When Co4RhAl5 in P4/mmm, #123 is calculated with MACE-MPA-0 (machine-learned potential), the G_H is 111.8 GPa, the modulus of elasticity (Hill average) is 280.9 GPa, the single-crystal elastic constant C11 is 314.3 GPa, the single-crystal elastic constant C12 is 128.6 GPa, the single-crystal elastic constant C13 is 135.1 GPa and the single-crystal elastic constant C33 is 299.2 GPa.
We ran PBEsol+DMFT on RbMnSb in P4/nmm, #129 and found that its maximum long-time d-shell magnetic moment in the paramagnetic phase is 4.681 μB and its largest instantaneous d-shell magnetic moment is 4.716 μB.
We ran DFT (PBEsol) on Hf4AlC3 in P63/mmc (-1% biaxial strain in the (11-20) plane) and found that its electronic DOS in a window of about ±0.4 eV centered on the Fermi energy is 0.226 states/eV per atom, its strain energy is 3.945 meV per atom and its average in-plane stress (σ_xx + σ_yy)/2 (tensile > 0) is -4.117 GPa.
When MgAg2TiSe4 in I-4, #82 is calculated with PET-OMat-S (machine-learned potential), the single-crystal elastic constant C44 is 13.61 GPa, the Hill-averaged Poisson ratio is 0.392, the polycrystalline longitudinal elastic wave velocity v_l is 3.622 km/s, the transverse elastic wave velocity in the polycrystal is 1.526 km/s and the Debye temperature Θ_D from the average sound velocity is 172.0 K.
We ran DFT-LDA on Sr2ZrO2Te2 in I4/mmm, #139 and found that its lowest zone-center optical phonon frequency (negative if imaginary) is 66.22 cm^-1, its energy at which optical absorption first reaches 10 per micrometre is 1.734 eV, its optical reflectance for 589 nm light is 31.50 %, its refractive index n (λ = 589 nm) is 3.337, its extinction coefficient at 589 nm is 0.823 and its refractive index n (λ = 193 nm) is 1.652.
We ran DFT (PBEsol) on TeSe3O in P1, #1 (at 2 GPa) and found that its a-axis length is 3.996 Å, its b-axis lattice constant is 6.086 Å, its c is 9.406 Å, its D_calc is 5.731 g cm⁻³, its average nearest-neighbor distance ⟨d_NN⟩ is 2.260 Å and its d_min(O–first shell) is 2.006 Å.
When AsGaCl6 in R-3, #148 is calculated with SevenNet-0 (machine-learned potential), the bulk modulus K is 25 GPa.
When BaCaHf2O6 in Fm-3m, #225 is calculated with DFT (PBEsol), the CBM effective mass is 0.49 m_e.
We ran SCAN0 on In2Al4P3Sb3 in P3m1 (-1% biaxial strain in the (0001) plane) and found that its calculated E_g is 1.07 eV.
We ran optPBE-vdW on Y3Cu4Al2 in C2/m, #12 and found that its atomic volume is 19.5 A^3/atom.
When Al2B6N5P3 in P3m1, #156 (-2% uniaxial strain along [1-100]) is calculated with HSE06 hybrid DFT, the calculated smallest direct gap is 1.708 eV and the median optical transition energy E_med is 8.486 eV.
When NbP2 in C2/m, #12 (+3% biaxial strain in the (001) plane) is calculated with r2SCAN meta-GGA, the maximum first-shell bond length around phosphorus is 3.036 Å and the strain along the (001) plane normal is -2.246 %.
When Ru4Co2PdNi in Amm2, #38 is calculated with DFT (PBEsol), the electronic DOS in a window of about ±0.2 eV centered on the Fermi energy is 1.320 states/eV per atom, the electron spin polarization in an energy window around E_F is -1.90 % and the highest spin moment of any atom is 1.142 μB.
We ran vdW-DF2 on Mg2Cu in P-3m1, #164 and found that its calculated E_g is 0.00 eV. As measured, Mg2Cu (Fddd) has a band gap of 0 eV (metallic, no gap).
When Hf5Mn4Ru in P4/mmm is calculated with SevenNet-0 (machine-learned potential), the bulk modulus K is 171 GPa.
We ran PET-MAD-S 1.6+D3(BJ) (machine-learned potential) on Na2LiCa6N3Se3 in C2/m, #12 (+3% biaxial strain in the (100) plane) and found that its strain energy is 14.15 meV per atom and its average in-plane stress (σ_xx + σ_yy)/2 (tensile > 0) is 3.704 GPa.
When ZrMnNi6 in P4/mmm, #123 is calculated with AM05, the electronic DOS in a window of about ±0.2 eV centered on the Fermi energy is 0.874 states/eV per atom, the electron spin polarization in an energy window around E_F is -15.37 % and the highest spin moment of any atom is 3.299 μB.
When CsMg4SbBi2 in P4/mmm, #123 is calculated with CAM-B3LYP, the calculated smallest direct gap is 3.795 eV.
When CaNiF6 in R-3, #148 is calculated with r2SCAN meta-GGA, the bulk modulus K is 32 GPa.
We ran optB88-vdW on Y3TiCo8 in R3m and found that its electronic DOS in a window of about ±0.4 eV centered on the Fermi energy is 1.402 states/eV per atom and its highest spin moment of any atom is 0.000 μB.
We ran MS0 on Nb2Rh2InSb in I-42d (remark: doubtful) and found that its CBM effective mass is 0.27 m_e.
When ScTaO4 in Cmmm, #65 (-2% uniaxial strain along [010]) is calculated with DFT (PBEsol), the maximum first-shell bond length around scandium is 2.095 Å and the mean transverse strain ε_trans is 0.272 %.
We ran r2SCAN meta-GGA on Au4AgCuAl2 in R-3m and found that its formation enthalpy is -0.24 eV/atom.
We ran HSE06 hybrid DFT on MgPb2Sn3Te5Se in Cm, #8 and found that its calculated E_g is 0.99 eV.
We ran rev-vdW-DF2 on Bi4Se3 in C2/m, #12 and found that its atomic volume is 32.5 A^3/atom. When Bi4Se3 (R-3m) is measured, the volume is 30.08 Å³/atom (diffraction).
When Cu4CoSn2S7 in C2, #5 is calculated with r2SCAN meta-GGA (remark: not the ground state), the atomic volume is 19.6 A^3/atom.
We ran TPSS on VPd3 in Pm-3m (+3% uniaxial strain along [001]) (remark: doubtful) and found that its average band velocity magnitude at E_F is 2.290 10⁵ m/s.
We ran r2SCAN meta-GGA on SrMnZn3 in Pm-3m, #221 (remark: not the ground state) and found that its atomic volume is 22.8 A^3/atom.
When SiO2 in C2/m is calculated with DFT-LDA, the atomic volume is 8.0 A^3/atom. Experiment gives SiO2 (P3221) a volume of 12.56 Å³/atom (298 K, diffraction).
We ran PBEsol+DMFT on SrPd3Au2 in P6/mmm, #191 and found that its calculated E_g is 0.00 eV.
We ran r2SCAN meta-GGA on Ca2ZrSnS6 in P21/c and found that its CBM effective mass is 0.52 m_e.
When Au2CuGa4 in C2/m, #12 (at 1 GPa) is calculated with DFT (PBEsol), the electronic DOS in a window of about ±0.2 eV centered on the Fermi energy is 0.322 states/eV per atom.